Calculated properties

With PBE+rVV10L+U, we obtain for rhombohedral Zn2SnGeO6 (R3) a calculated band gap of 1.80 eV.
Calculations on a sheet of In2SeS (+1% biaxial strain in its plane) with HSE03 (remark: doubtful) yield an electron affinity of 4.57 eV.
Calculations on MoPtSi (F-43m) with PBEsol yield a volume of 16.8 Å³ per atom.
Calculations on monoclinic WMo7Ir5Pt3 (Pm) (uniaxial [001] strain of +1%) with PBEsol yield a density of states within about 0.4 eV of the Fermi level of 0.592 states/eV per atom, an energy relative to the unstrained cell of 2.023 meV/atom and a uniaxial stress, positive in tension of 4.590 GPa.
Calculations on tetragonal SrSnO3 with PBEsol yield an energy relative to the Pm-3m structure of -38.13 meV/atom.
With LDA, we obtain for trigonal Al2NP (P3m1) (applied [0001]–[1-100] shear of +2.25%) (remark: without LO-TO splitting) a highest zone-center phonon frequency of 655 cm⁻¹.
Measurements on unstrained AgAlTe2 (I-42d) find a volume of 29.31 Å³/atom (diffraction). Calculations on AgAlTe2 (P-3m1) (-1.5% biaxial strain in the (0001) plane) with PET-OMat-S (machine-learned potential) yield a volume of 25.1 Å³ per atom.
Calculations on trigonal HgMg2Te3 (P3m1) with PET-OMat-S (machine-learned potential) (remark: without LO-TO splitting) yield a highest zone-center phonon frequency of 258 cm⁻¹.
With HSE06, we obtain for Ti3Pt3GeSi2 (P-6) (remark: doubtful: the step to a band edge, which was taken from another method's bands, may not hold here) a calculated band gap of 0.00 eV.
Calculations on orthorhombic CaZrRh2In10 (Pmmm) with PBE yield a volume of 23.0 Å³ per atom.
Calculations on orthorhombic OsTeSe (Pmn2_1) with PBEsol yield an elastic Debye temperature of 343.8 K.
Calculations on monoclinic Co8Si3Ge (Pm) (ferromagnetic (010) planes stacked antiferromagnetically) with PBEsol yield a density of states within about 0.4 eV of the Fermi level of 1.035 states/eV per atom, a largest spin moment on one atom of 0.000 μB and an energy relative to the ferromagnetic start of 3.83 meV per Co atom.
With r2SCAN, we obtain for Li3Ni3VO8 (R-3m) a net magnetic moment of 0.27 μB per atom.
Calculations on BiNbO4 (Cmmm) with PBEsol yield a mean electron effective mass of 0.51 electron masses.
With RPBE, we obtain for β-CoAl a density of states within about 0.2 eV of the Fermi level of 0.445 states/eV per atom.
In the lab, unstrained Au (Fm-3m) shows a volume of 16.88 Å³/atom (293 K, diffraction). With revPBE, we obtain for cubic Au (Fm-3m) (-0.8% biaxial strain parallel to (001)) a volume of 18.1 Å³ per atom.
With PBE+D3, we obtain for orthorhombic Ga3PAsSb (Imm2) a calculated band gap of 0.18 eV.
With PBEsol, we obtain for tetragonal Y2CuO4 (I4/mmm) (constrained to the Y2AuO4 lattice) (remark: doubtful) a density of states within about 0.2 eV of the Fermi level of 0.173 states/eV per atom.
Calculations on cubic AuF (Fm-3m) with LDA (VWN) yield a density of states within about 0.2 eV of the Fermi level of 0.826 states/eV per atom and a mean Fermi velocity of 2.652 10⁵ m/s.
In the lab, MoN (P63mc) shows a volume of 10.01 Å³/atom (diffraction). Calculations on NiAs-type MoN with SevenNet-l3i5 (machine-learned potential) yield a volume of 10.0 Å³ per atom.
Calculations on tetragonal CdSnS2 (P4mm) with rev-vdW-DF2 yield a volume of 24.4 Å³ per atom.
When unstrained ZrN (Fm-3m) is measured, the volume is 11.99 Å³/atom (diffraction). With PBEsol, we obtain for rocksalt ZrN (Fm-3m) (uniaxial [111] strain of +3%) a volume of 11.9 Å³ per atom.
Calculations on hexagonal SiGe (P6_3/mmc) with r2SCAN yield a formation energy of 0.48 eV per atom.
Calculations on Ta2Nb3C5 (R-3m) (-0.5% biaxial strain in the (0001) plane) with LDA yield a density of states within about 0.2 eV of the Fermi level of 0.366 states/eV per atom.